How well do first-principles methods describe Tl2Nb3Br9 (C2/m)?

Volume
- lab: 28.82 Å³/atom (diffraction)
- calculated, r²SCAN+rVV10: 28.64 Å³/atom
- calculated, HSEsol: 29.13 Å³/atom